Calculated properties

* O2 Se1 Sr1 Ti1 in Pmm2, No. 25: PBE volume 18.4 Å³/atom
* Br1 P1 Ru2 S2 in P2_1, No. 4, +1.5% biaxial strain in the (001) plane: LDA volume 15.9 Å³/atom
* Ba3 Ge1 Te4 in Pm-3m, No. 221: PBEsol volume 39.2 Å³/atom
* Nb3 O8 Zr1 in Cmmm, No. 65, +1.2% biaxial strain in the (010) plane: r2SCAN volume 10.6 Å³/atom
* Na3OI in Pm-3m, +2.4% biaxial strain in the (001) plane: SevenNet-0 (machine-learned potential) volume 21.8 Å³/atom
* C1 N4 Zr5 in R-3m, No. 166, at 6 GPa: PBEsol volume 11.7 Å³/atom
* Au1 Ga1 Te2 in R3m, No. 160: PET-OMat-S (machine-learned potential) volume 31.9 Å³/atom
* monoclinic Ba2BiTaO6: PBE volume 16.2 Å³/atom
* chalcopyrite zinc tin phosphide: r2SCAN volume 22.6 Å³/atom
* 1T-hafnium diselenide: LDA volume 23.3 Å³/atom
* wurtzite HgTe in P63mc: PET-MAD-S 1.6+D3(BJ) (machine-learned potential) volume 34.9 Å³/atom; vs measured: HgTe (F-43m): volume = 33.50 Å³/atom (diffraction)
* Co1 Mg1 O2 in Pmn2_1, No. 31, +1% biaxial strain in the (010) plane: rigid-ion Morse (force field) volume 12.1 Å³/atom
* Hf1 O6 Pb2 Ti1 in Amm2, No. 38: MACE-MPA-0+D3(BJ) (machine-learned potential) volume 13.6 Å³/atom
* Cd1 Se2 Sn1 in R-3m, No. 166: PBEsol volume 24.2 Å³/atom
* zinc metasilicate in Imm2, No. 44, started as Imm2: r2SCAN volume 8.7 Å³/atom; vs measured: ZnSiO3 (C2/c): volume = 11.05 Å³/atom (diffraction)
* Cl2 Li1 N2 Sc1 in P2_1/c, No. 14: PBE volume 20.4 Å³/atom
* ZnS in P3m1, -1.2% biaxial strain in the (0001) plane: PBE volume 19.8 Å³/atom; vs measured: unstrained ZnS (4-layer polytype, P63mc): volume = 19.81 Å³/atom (diffraction)
* zincblende cadmium telluride, +1.2% uniaxial strain along [001]: rSCAN volume 35.4 Å³/atom; vs measured: unstrained CdTe (F-43m): volume = 34.01 Å³/atom (diffraction)
* Ge1 Hf5 N8 in I-4, No. 82: PET-OMat-S (machine-learned potential) volume 14.7 Å³/atom
* GaAl2 in C2/c, at 16 GPa: PET-OMAD-S (machine-learned potential) volume 14.2 Å³/atom
* Al1 B1 N2 in R3m, No. 160, +1% uniaxial strain along [0001]: PET-MAD-S 1.6+D3(BJ) (machine-learned potential) volume 8.2 Å³/atom
* Mo1 O5 W1 in Amm2, No. 38, -0.5% biaxial strain in the (100) plane: PBE volume 13.3 Å³/atom
* Ga2 In2 S3 Se1 in Pm, No. 6: PET-MAD-S 1.6 (machine-learned potential) volume 23.9 Å³/atom
* Ca3 Si8 Sr1 in C222, No. 21, -1.2% uniaxial strain along [010]: PBEsol volume 20.6 Å³/atom
* antimony trifluoride in Pm-3m, No. 221: LDA volume 21.0 Å³/atom; vs measured: SbF3 (Ama2): volume = 16.76 Å³/atom (diffraction)
* Ag1 K1 O1 in I4/mmm, No. 139: PET-OMAD-S (machine-learned potential) volume 21.6 Å³/atom; vs measured: volume = 22.40 Å³/atom (diffraction)
* Ir1 Pd1 Si2 in Pmm2, No. 25: PET-OMat-S (machine-learned potential) volume 14.1 Å³/atom
* Se1 Sn2 Te1 in R-3m, No. 166, +3% uniaxial strain along [1-100]: PET-OMat-S (machine-learned potential) volume 30.4 Å³/atom
* ZrMoS4 in P2/m, at 2 GPa: rev-vdW-DF2 volume 18.6 Å³/atom
* tetranickel nitride in P-43m, No. 215, +1% biaxial strain in the (001) plane: PBEsol volume 10.3 Å³/atom
* aluminum phosphide in R-3m, No. 166: PBE volume 21.5 Å³/atom
* C1 Pb1 Si1 Sn1 in P3m1, No. 156: PBE volume 21.3 Å³/atom